Calculated properties

Compound; Symmetry; Case; Theory; Average volume per atom [A^3/atom]; lab value
TiMo2AlN4; P3m1; -; r2SCAN; 11.6; -
SrMgPd2Zn; I-4m2; -; r2SCAN+SOC; 20.7; -
wurtzite InP; -; -1.6% [112̄0] uniaxial strain; HSE06; 25.5; unstrained InP (F-43m): volume 25.27 Å³/atom (diffraction)
Al1 Ga3 O8 Zn2; R3̄m; ε_biax = -1.5% in the (0001) plane; SevenNet-l3i5 (machine-learned potential); 10.3; -
Al2 N4 Sc1 Y1; P4mm; -; r2SCAN+D3(BJ)-ATM; 11.0; -
Cu1 Ga1 Mo2; Pmmm; -; PBEsol; 14.1; -
MgAuAgIn; F-43m; -; SCAN; 18.2; -
Ni2 Zn3 Zr1; P6/mmm; -; HSE03; 14.3; -
Ba4CaS5; I4/mmm; -; r2SCAN; 31.4; -
In2Ga4PSb5; P3m1; -; HSE06; 29.3; -
Ca1 F6 Ni1; R3̄; -; LDA; 11.2; -
Be2 Mg2 S1 Te3; Pmm2; -; r2SCAN; 25.2; -
C2 Ge3 La2 Si1 W4; I4mm; -; PBEsol; 16.5; -
Mg1 Sn5; P6̄2m; -; AM05; 25.3; -
ordered GaAs₀.₅Sb₀.₅; P3m1; P = 6 GPa; r2SCAN; 23.7; -
In3 Ni2; P3̄m1; ε_biax = +2% in the (112̄0) plane; HSE06; 18.0; unstrained In3 Ni2 (P-3m1): volume 17.65 Å³/atom (diffraction)